Simulation summary

crystal & space group & functional & remark & heat of formation [eV/atom] & measured \\
\hline
alpha-Zr2N2S & - & TPSS & doubtful: it includes the strain energy of another functional's geometry & -1.78 & - \\
La-Ag-Cu-Al compound La2Ag3CuAl4 & P-4m2 & PET-MAD-S 1.6 (machine-learned potential) & - & -0.39 & - \\
Ir5ZnAl4 & P4/mmm & GAM & doubtful: it includes the strain energy of another functional's geometry & -0.80 & - \\
ZrPtNi4 & F-43m & r²SCAN & - & -0.50 & - \\
HfTiO4 (hafnium titanium oxide) & I4_1md & vdW-DF-cx & - & -3.47 & HfTiO4 (orthorhombic alpha-PbO2 type, disordered, Pbcn): formation enthalpy = -2034 kJ/mol (powder, 298 K, oxide-melt solution calorimetry with tabulated oxide enthalpies) \\
Y3ZnN (yttrium zinc nitride) & Cmcm & SevenNet-0 (machine-learned potential) & - & -0.86 & - \\
V2Sn3Te10 & C2/m & GGA-PBEsol & - & -0.18 & - \\
Y5AsSb4 & I4/mmm & DFT-LDA & doubtful: it includes the strain energy of another functional's geometry & -1.29 & - \\
YO & R-3m & GGA-PBEsol & - & -2.98 & - \\
W-Ru-Zn compound WRu2Zn & Fm-3m & r2SCAN-L & doubtful: it includes the strain energy of another functional's geometry & -0.14 & - \\
BaBi2Al2O7 (barium bismuth aluminum oxide) & R32 & r2SCAN+D3(BJ)-ATM & - & -2.45 & - \\
Hf-Pd-Al compound HfPd8Al2 & Immm & r²SCAN & - & -0.74 & - \\
ZrTi2Pt3Si3 (zirconium titanium platinum silicide) & P3m1 & GGA-PBEsol & - & -1.00 & - \\
V-Al-Ga compound V4AlGa5 & P1 & r²SCAN & - & -0.21 & - \\
Ba2HgAsP & Cmc2_1 & WC & doubtful: it includes the strain energy of another functional's geometry & -0.90 & - \\
Co4Se5S3 & R3 & r²SCAN & - & -0.29 & - \\
NbV2Mo & P4/mmm & PET-OMAD-S (machine-learned potential) & - & -0.05 & - \\
PtTa2S6 & C2/m & rVV10 & - & -0.97 & - \\
HfTaS3Se & Pm & DFT-LDA & doubtful: it includes the strain energy of another functional's geometry & -1.33 & - \\
TiPt2Ga & P63/mmc & r²SCAN & - & -0.91 & - \\
Pb4CdSe2Te3 & Cm & PET-OMat-S (machine-learned potential) & - & -0.43 & - \\
Ba3Al2Ge2 (barium aluminum germanide) & Immm & r²SCAN & - & -0.59 & - \\
Hf-Ti-Cu compound HfTiCu & P4/mmm & PET-MAD-S 1.6 (machine-learned potential) & - & -0.11 & - \\
Ti4Pt4AlInSb2 & I-4 & HSE & - & -1.01 & - \\